DFT results

Q: What does LDA give for an ultrathin sheet of Au$_{3}$Ga$_{3}$Se$_{4}$Te$_{2}$ (remark: doubtful: it includes the strain energy of another functional's geometry)?
A: The formation energy is -0.1 eV/atom.

Task: estimate the r2SCAN result for MgMnRu$_{4}$Ga$_{2}$ [P4/mmm] (P4/mmm ordered phase, 67% dissimilar pairs).
Answer: magnetic moment 0.2 μB/atom

Task: estimate the PBEsol result for Ga2Al2P3Sb [Cm].
Answer: lowest optical phonon at the zone centre (negative if imaginary) 54.47 cm⁻¹

Q: What does B3LYP give for KTaO3 [Pm-3m]?
A: The Poisson's ratio (Hill average) is 0.232, the longitudinal speed of sound in a polycrystal is 7.392 km/s, the transverse speed of sound in a polycrystal is 4.364 km/s and the elastic Debye temperature is 613.0 K.
In experiments on it, the Poisson's ratio is 0.27 and the Debye temperature is 594 K (cubic perovskite, from elastic constants, low-temperature limit).

Task: estimate the rVV10 result for C$_{6}$H$_{4}$F$_{4}$Cl$_{2}$N$_{2}$ [P$\bar{1}$] (remark: doubtful).
Answer: electron effective mass 4.39 m_e

Q: What does r2SCAN+rVV10 give for Ge3S2Te4 [P3m1] (-1% biaxial strain in the (0001) plane)?
A: The volume is 25 Å³/atom.

Q: What does HSE06 give for Lu2BiO2 [I4/mmm] (remark: without LO-TO splitting)?
A: The highest zone-center phonon is 567 cm-1.

Task: estimate the r2SCAN result for V$_{4}$Mo$_{3}$Ru$_{2}$ [P$\bar{3}$m1] (at 2 GPa).
Answer: lattice constant a 4.279 Å, lattice constant c 7.915 Å, density 9.179 g/cm³, mean distance to the nearest neighbour 2.597 Å, shortest distance from Ru to its first shell of neighbours 2.572 Å and longest distance from Ru to its first shell of neighbours 3.039 Å

Task: estimate the HSE06 result for Y$_{2}$ScAlN$_{4}$ [C2/m] (-1% axial strain in the [010] direction).
Answer: calculated smallest direct gap 2.314 eV

Q: What does GW (G0W0@HSE06) give for Hg$_{2}$Zn$_{2}$SeTe$_{3}$ [P$\bar{4}$m2]?
A: The calculated smallest direct gap is 0.765 eV and the median energy of the optical transitions is 4.439 eV.

Q: What does evGW0@PBEsol give for arsenic(III) chloride [R$\bar{3}$]?
A: The calculated smallest direct gap is 6.808 eV.

Task: estimate the r2SCAN result for In$_{2}$ZnSiO$_{4}$ [C2/m] (+4.5% (001) biaxial strain).
Answer: reflectance at 589 nm 44.80 %, refractive index at 589 nm 2.936, extinction coefficient at 589 nm 2.405, refractive index at 193 nm 1.438 and extinction coefficient at 193 nm 0.875

Q: What does BLYP give for Ti4Si3O [Cmmm]?
A: The density of states within about 0.2 eV of the Fermi level is 0.683 states/eV per atom.

Q: What does LDA give for MgAg$_{2}$SnS$_{4}$ [P$\bar{4}$2m] (remark: doubtful: it includes the strain energy of another functional's geometry)?
A: The formation energy is -0.6 eV/atom.

Q: What does r2SCAN give for Sc3CoMn2 [P4/mmm]?
A: The magnetic moment is 1.0 μB/atom.

Q: What does HSE06+D3(BJ) give for silicon phosphide [P6$_{3}$mc]?
A: The calculated band gap is 0.0 eV.
Measurements on SiP (Cmc21) find a band gap of 1.71 eV.